First-principles data

Within MACE-MPA-0 (machine-learned potential), the (100) surface of Zn3O2S in Imm2 (6.9 Å film) is found to have a surface formation energy of 0.5 J m-2. monoclinic Y<sub>2</sub>Sc<sub>2</sub>InN<sub>5</sub> (100) in #12 (thickness t = 9.6 Å) was studied in PBE, where its average nearest-neighbor distance equals 2.160 Å, its distance between the top and bottom atomic planes of the slab equals 8.242 Å and its shortest nearest-neighbor distance equals 2.020 Å. Si4SnGe3 in P-43m was studied in PBE, where its formation enthalpy equals 0.1 eV atom⁻¹. monoclinic BiSbSeTe<sub>2</sub> in #12 was studied in PBE+D3(BJ), where its a-axis length equals 19.87 Å, its lattice parameter b equals 4.241 Å, its c equals 7.357 Å, its volumetric mass density equals 7.177 g/cm3, its average nearest-neighbor distance equals 2.994 Å and its angle between the a and c axes of the conventional cell equals 97.07 °. Within r²SCAN, the (110) surface of VCoSi in F-43m (11.5 Å film) is found to have an EA of 4.4 eV. rock-salt PbSe in Fm-3m was studied in LDA, where its a-axis length equals 6.031 Å. When it is measured, a = 6.124 Å (halite, 298 K). Vac<sub>Li</sub><sup>×</sup> (next to 4 Au and 4 Li) in cubic Li<sub>2</sub>AuGe in #216 (calculated in a cell of 32 atoms) was studied in r²SCAN, where its density of states within about 0.4 eV of the Fermi energy equals 0.261 states/eV per atom. The (100) surface of Be2Cd3S4Te in I-4m2 (5.8 Å film) was studied in r2SCAN+D3(BJ) (remark: doubtful: it includes the strain energy of another functional's geometry), where its surface formation energy equals 0.5 J m-2. The (010) surface of TiO2 in Pnma (7.5 Å film) was studied in HSE06, where its E<sub>vac</sub> − E<sub>VBM</sub> equals 8.8 eV. When TiO2 (anatase, I41/amd) is measured, the ionisation energy is 7.3 eV (valence band maximum relative to vacuum). Within PBE, Vac<sub>Mo</sub><sup>×</sup> (site 1 of 2) in trigonal ordered W<sub>0.25</sub>Mo<sub>0.75</sub>N in #164 (calculated in a cell of 32 atoms) (remark: doubtful: the average over energy may be far from the value at the Fermi level itself, and can even change the other way) is found to have a density of states within about 0.4 eV of the Fermi energy of 0.394 states/eV per atom. monoclinic Ba<sub>2</sub>H<sub>6</sub>CoO<sub>6</sub> in #14 was studied in PBE, where its maximum spin magnetic moment on a single atom equals 2.436 μ_B. V substituting for Zr (next to 4 S and 4 Se) in a sheet of ZrSeS2 (1 in 8) was studied in PBEsol, where its total spin magnetic moment of the cell equals 1 μ_B and its maximum spin magnetic moment on a single atom equals 0.963 μ_B. Within PBEsol, WGeSi in C2/m is found to have a shortest nearest-neighbor distance of 2.628 Å. Within PBE, tetragonal Tl<sub>2</sub>CdSnTe<sub>4</sub> (100) in #121 (thickness t = 4.3 Å) is found to have an E<sub>vac</sub> − E<sub>VBM</sub> of 5.2 eV. Within PBE, S<sub>N</sub> (site 1 of 3) in hexagonal ordered Ta<sub>0.2</sub>Nb<sub>0.8</sub>N in #187 (substituted fraction x = 1/20) (remark: doubtful: it includes the strain energy of another functional's geometry) is found to have an energy of substitution of 2.2 eV. Within HSE06, monoclinic In<sub>2</sub>Al<sub>2</sub>N<sub>3</sub>P (010) in #8 (thickness t = 3.5 Å) is found to have a calculated min. direct gap of 3.220 eV. Vac<sub>S</sub><sup>×</sup> (next to 3 In) in rhombohedral ordered In<sub>0.5</sub>Ga<sub>0.5</sub>S in #160 (calculated in a cell of 28 atoms) was studied in PBE+D3(BJ), where its average displacement of first-nearest-neighbor atoms away from the defect site equals -0.271 Å and its maximum change in position of a host atom equals 0.310 Å. Within PBE, D022 VNi<sub>3</sub> (100) (thickness t = 5.2 Å) is found to have a WF of 4.5 eV. Ge<sub>Te</sub><sup>×</sup> (3-fold site) in rhombohedral ordered Sn<sub>0.25</sub>Ge<sub>0.75</sub>Se<sub>0.5</sub>Te<sub>0.5</sub> in #160 (calculated in a cell of 32 atoms) was studied in LDA, where its calculated widest DOS gap near the Fermi level E<sub>F</sub> equals 0.263 eV and its calculated E<sub>gap</sub> (HOMO-LUMO) equals 0.000 eV. Within PBEsol, PdNi3Si4 in Pm (remark: doubtful: it includes the strain energy of another functional's geometry) is found to have a formation enthalpy of -0.6 eV atom⁻¹. Within r²SCAN, cubic BAs (110) (thickness t = 5.1 Å) is found to have a WF of 5.7 eV. A neutral Co-on-Mo antisite in TaMoCo4 in F-43m (24-atom cell, from the pure elements) was studied in PBEsol, where its defect formation enthalpy ΔH<sub>f</sub> equals 0.2 eV. Within PBEsol, the (110) surface of CsCl-type RbBr in Pm-3m (14.4 Å film) is found to have a surface formation energy of 0.2 J m-2. Within r2SCAN+rVV10, orthorhombic Ru in #63 is found to have a calculated bandgap of 0.0 eV. Experimentally, Ru (P63/mmc) has a band gap of 0 eV (a metal, no gap).